DFT results

## Hg₃S₄Tl₂ [#15], geometry optimized at the r²SCAN+rVV10 level
DD-r2SCANH with spin-orbit coupling results
computed bandgap energy: 2.44 eV
measured: optical gap 2.05 eV (at an unstated temperature)

## face-centered cubic Ni
AM05 results
elastic stiffness constant C33: 320 GPa
elastic stiffness constant C44: 154 GPa
elastic stiffness constant C66: 154 GPa
measured: C44 118.5 GPa (298 K)

## gamma′-Fe₄N
PBE results
magnetic moment: 1.98 μ_B/atom
measured: saturation moment per atom 1.8 μB (γ', 0 K)

## ceria (CeO2) [Fm-3m]
LDA results
ε_∞: 7.72
measured: electronic permittivity 5.31 (fluorite)

## Ca₂CuO₃ [#71]
r2SCAN+D3 results
P-wave velocity: 7.25 km s⁻¹
shear wave velocity: 4.13 km s⁻¹
Debye temp.: 583 K
measured: Debye temperature 513 K (polycrystal, calorimetric, heat capacity fit)

## β-BiKSe₂
BEEF-vdW results
length of lattice vector a: 4.352 Å
unit-cell parameter c: 23.405 Å
measured: a = 4.264, c = 23.029 Å (298 K, synchrotron powder diffraction)

## BiO₁₂P₃Pb₃ [#9], single point on the r2SCAN geometry
CAM-B3LYP results
computed direct gap E_g^dir: 8.10 eV

## Se₃Zr [#11]
vdW-DF2 results
volume per atom: 27.1 Å3/atom
measured: volume 23.74 Å³/atom (diffraction)

## antifluorite Li2Se [Fm-3m]
AM05 results
volume per atom: 17.8 Å3/atom
measured: volume 18.05 Å³/atom (diffraction)

## Sc3CrO6 [R-3]
revPBE+D3 results
remark: the highest polar mode's
TO phonon wavenumber at the Brillouin zone centre: 620 cm^-1

## 3C-CSi [#216]
PBEsol results
TO phonon wavenumber at the Brillouin zone centre: 787 cm^-1
measured: zone-centre TO phonon 793 cm⁻¹ (3C (zincblende), inelastic X-ray scattering)

## gahnite (Al₂O₄Zn), single point on the r2SCAN geometry
HLE17 results
computed bandgap energy: 5.28 eV

## Au₃Tm [#59]
rVV10 results
formation enthalpy: -0.74 eV per atom

## P₂Pd₃S₈ [#164]
LAK results
computed direct gap E_g^dir: 1.84 eV

## C1b MnNiSb
r2SCAN+D3 results
P-wave velocity: 4.99 km s⁻¹
shear wave velocity: 2.74 km s⁻¹
Debye temp.: 355 K
measured: Debye temperature 312 K (bulk value, inelastic neutron scattering)

## cubic B₆Si
HSE06+D3 results
remark: D3 may have made this false; from a calculation that gave no moduli
elastic stiffness constant C11: 464 GPa
elastic stiffness constant C12: 30.0 GPa
elastic stiffness constant C13: 30.0 GPa
elastic stiffness constant C33: 464 GPa
elastic stiffness constant C44: -11.9 GPa
elastic stiffness constant C66: -11.9 GPa

## hexagonal La2O2S [P-3m1]
r2SCAN0 results
computed direct gap E_g^dir: 5.32 eV

## hcp Cd
optB86b-vdW results
K_0: 51 GPa
measured: bulk modulus 46.7 GPa (300 K)

## rock-salt MgS
r2SCAN+D3 results
TO phonon wavenumber at the Brillouin zone centre: 250 cm^-1
measured: zone-centre TO phonon 251 cm⁻¹ (NaCl type)

## A15 Mo₃Si
LDA results
K_0: 280 GPa

## perovskite F₃KMg [#221]
r²SCAN results
length of lattice vector a: 3.972 Å
measured: a = 3.973 Å (perovskite, pseudocubic one-formula cell)

## Cs₂F₆KMn [#225]
SCAN results
length of lattice vector a: 8.993 Å
measured: a = 9.067 Å (single crystal, single-crystal X-ray diffraction)

## LaFe4Sb12 [Im-3]
r2SCANh results
μ_spin(Fe): 1.97 μ_B

## AgGaTe₂ [#122], geometry optimized at the r²SCAN+rVV10 level
r2SCAN+rVV10 with independent particles and HSE06's gap results
ε_∞: 9.23
measured: electronic permittivity 11 (chalcopyrite, along c)